Crystal  Symmetry  System  observed  Theory  Remark  Result
Ba1 Ca1 Pt1 Sr2  P4/mmm  -  -  AM05  without LO-TO splitting  ω_max(Γ) 181 1/cm
Li3UO4  I4/mmm  +1% uniaxial strain along [100]  -  HISS  -  net magnetic moment μ 0.12 μB/atom
At4 Ba4 Cl3 F1  I4̄2m  -  -  rev-vdW-DF2  -  electron band mass 0.46 m_e
Fe1 Nb1 Ti2 V2  C2/m  (100) in-plane biaxial strain of -3%  -  PET-OMat-S (machine-learned potential)  without LO-TO splitting  ω_max(Γ) 396 1/cm
Cu1 Ga2 Pd1  Fm3̄m  -  -  AM05  -  volume 13.7 Å3/atom
Au1 N1 Ti3  Pm3̄m  -  -  r2SCAN meta-GGA  -  DOS near EF (about ±0.2 eV) 0.729 states/eV per atom; spin polarization P close to the Fermi level 57.20 %; largest local spin magnetic moment μ_spin 0.252 μB
Cu1 Ga1 Mn1  P6₃/mmc  (112̄0) in-plane biaxial strain of +0.8%  -  r2SCAN meta-GGA  -  length of lattice vector a 4.182 Å; cell length c 5.471 Å; ρ 7.591 g/cm³; mean NN distance 2.514 Å; shortest Cu–neighbor distance in the first coordination shell 2.403 Å; longest Cu bond length in the first coordination shell 2.788 Å
O6 Pb1 Ta2  P4/mmm  uniaxial [001] strain of +2.25%  -  HSE06 hybrid DFT  -  calculated lowest direct band-gap energy E_dir 3.676 eV
Ga5 N2 P3  R3m  -  -  PET-MAD-S 1.6 (machine-learned potential)  -  shear modulus (VRH average) 62.85 GPa; Young's modulus E in the Hill approximation 158.0 GPa; elastic stiffness constant C11 192.5 GPa; elastic stiffness constant C12 64.70 GPa; elastic stiffness constant C13 55.14 GPa; elastic stiffness constant C33 241.3 GPa
MnCo2Sn3  Cmmm  -  -  PBEsol+DMFT  -  maximum PM-phase persistent d-shell moment 3.017 μB; largest instantaneous d-shell magnetic moment 3.257 μB
ScZr2Mg  I-4m2  -  -  DFT (PBEsol)  -  elastic-constant Debye temperature TD 332.9 K
wurtzite BAs  P63mc  -  BAs (F-43m): volume 13.63 Å³/atom (diffraction)  PET-OMat-S (machine-learned potential)  -  volume 14.0 Å3/atom
Co2VSi3  P-4m2  -  -  AM05  -  DOS near EF (about ±0.4 eV) 0.456 states/eV per atom
Mg1 N6  Fddd  -  -  r2SCAN meta-GGA  -  static relative permittivity 4.4
Cs1 F1 H1 O1 Rb1  Cm  -  -  DFT (PBEsol)  -  E_f -1.82 eV atom⁻¹
Cu2In2Te3S  C2  -  -  DFT (PBEsol)  -  shear sound speed (polycrystalline) 1.922 km/s; elastic-constant Debye temperature TD 213.4 K